Within r²SCAN0, InVO4-I is found to have a calculated E_g (direct) of 5.943 eV. BaLaSn2O6 (Fm-3m) (on the lattice of BaLaAl2O6) was studied in LDA (VWN) (remark: doubtful: the average over energy may be far from the value at the Fermi level itself, and can even change the other way), where its N(E) within ~0.2 eV of E_F equals 0.727 states/eV per atom. Ag2Ga2SSe3 (C2, #5) was studied in DFT (PBEsol), where its V/N equals 23.3 Å3/atom. Within MACE-MPA-0 (machine-learned potential), NbVTa2 (Fm-3m, #225) (remark: without LO-TO splitting) is found to have a top zone-centre optical mode of 179 cm⁻¹. Ta2ZnAl (I4/mmm, #139) was studied in DFT-LDA (remark: without LO-TO splitting), where its top zone-centre optical mode equals 329 cm⁻¹. Within rev-vdW-DF2, CaPd3B (P4mm, #99) is found to have a V/N of 15.7 Å3/atom. BaRh2Zn (R-3m, #166) was studied in DFT (PBEsol) (remark: doubtful), where its phonon-limited in-plane resistivity ρ_ab at 300 K equals 41.36 uOhm cm, its 300 K lattice-scattering resistivity along c equals 135.8 uOhm cm, its λ_ep equals 0.237 and its mean free path of electrons at 300 K equals 10.90 nm. Cs2CdCl2Br2 (I4/mmm, #139) was studied in r²SCAN+D3(BJ)-ATM, where its E_f equals -1.93 eV/atom. BiScO2S (P4mm, #99) was studied in BEEF-vdW, where its wavenumber of the lowest-lying optical phonon at the Brillouin zone centre (negative if imaginary) equals 33.07 cm⁻¹. LaInCu2O4 (P-3m1, #164) was studied in DFT (PBEsol), where its V/N equals 15.9 Å3/atom. Li2CdIn (F-43m, #216) was studied in DFT-LDA, where its E_f equals -0.36 eV/atom. Within DFT-LDA, Te4O9 (R-3) (remark: doubtful: it includes the strain energy of another functional's geometry) is found to have an E_f of -1.34 eV/atom. Within DFT (r2SCAN), BeZn2Te3 (Imm2, #44) is found to have a V/N of 26.5 Å3/atom. CsTlInNbTe4 (I222, #23) was studied in PET-OMat-S+D3(BJ) (machine-learned potential), where its V/N equals 37.4 Å3/atom. Within r²SCAN+D3(BJ), NbWS4 (P2/m) is found to have a V/N of 18.8 Å3/atom. FeGa (Pm-3m) was studied in RPA@PBEsol (remark: doubtful: it includes the strain energy of another functional's geometry), where its E_f equals -0.08 eV/atom. LiI (P-3m1) (-1% uniaxial strain along [1-100]) was studied in HSE06+D3, where its V/N equals 32.4 Å3/atom. As measured, unstrained LiI (Fm-3m) has a volume of 27.00 Å³/atom (diffraction). Sc2GaN3 (I4/mmm) (at 9 GPa) was studied in DFT (r2SCAN), where its calculated E_gap equals 0.77 eV. Within hybrid DFT (HSE06), CsRbInGaO4 (I-4, #82) is found to have a calculated E_gap of 3.91 eV. In4PAs3 (I-42m) was studied in DFT (r2SCAN) (remark: without LO-TO splitting), where its top zone-centre optical mode equals 304 cm⁻¹. Within DFT (PBEsol), Ag3VTe4 (P-43m) (remark: doubtful) is found to have an average electronic part of the relative permittivity of 9.404 and a mean long-wavelength refractive index of 3.067. Within DFT-LDA, AlBP2 (R3m) (+2% uniaxial strain along [0001]) is found to have a total energy per atom referenced to zero strain of 4.970 meV/atom and a uniaxial tensile stress (negative in compression) of 5.190 GPa. PbSH2 (Cm, #8) was studied in rev-vdW-DF2, where its wavenumber of the lowest-lying optical phonon at the Brillouin zone centre (negative if imaginary) equals -77.79 cm⁻¹. Ti3AlN2 (P63/mmc) was studied in PBEsol+DMFT, where its max. long-lived d moment (PM state) equals 0.138 μ_B, its max. instantaneous d moment equals 1.536 μ_B and its quasiparticle mass renormalization equals 1.180. Within HISS, HfTaAg (P4/nmm, #129) is found to have a N(E) within ~0.2 eV of E_F of 0.622 states/eV per atom. A15 V3Si (-0.8% axial strain in the [111] direction) was studied in DFT (r2SCAN), where its a-axis lattice constant equals 4.675 Å, its ρ equals 5.880 g/cc, its mean nearest-neighbour distance equals 2.406 Å, its shortest bond length from Si to its first coordination sphere equals 2.612 Å, its maximum distance from Si to its first-shell neighbors equals 2.615 Å and its ⟨ε_⊥⟩ equals 0.303 %. Experimentally, unstrained V3Si (A15, Pm-3n) has a density of 5.67 g/cm³ (fast-neutron irradiated, hydrostatic weighing). Experimentally, unstrained V3Si (Pm-3n) has a = 4.712 Å. ScIn3O6 (R3, #146) was studied in hybrid DFT (HSE06) (remark: doubtful), where its directionally averaged hole effective mass (harmonic mean) equals 1.787 m₀. Within LAK, Co2PtNiAl2 (P4mm, #99) is found to have a N(E) within ~0.2 eV of E_F of 0.580 states/eV per atom, a spin polarization around the Fermi energy of -31.90 % and a largest on-site spin moment of 1.766 μ_B. Within DFT (PBEsol), Y4Ga2N (I4/mmm, #139) is found to have a V/N of 22.6 Å3/atom. Within r²SCAN+rVV10, MoFe2InN (P4/mmm) is found to have a N(E) within ~0.2 eV of E_F of 0.517 states/eV per atom, a spin polarization around the Fermi energy of -84.40 % and a largest on-site spin moment of 2.384 μ_B. NaMoAl2F6 (Fm-3m, #225) was studied in hybrid DFT (HSE06), where its E_f equals -2.00 eV/atom. Within DFT (r2SCAN), Al5AsSb4 (R3m, #160) (under biaxial strain of -2.4% in the (0001) plane, other dimensions fixed) is found to have a total energy per atom referenced to zero strain of 15.47 meV/atom and a mean in-plane stress σ_∥ (positive = tensile) of -3.857 GPa.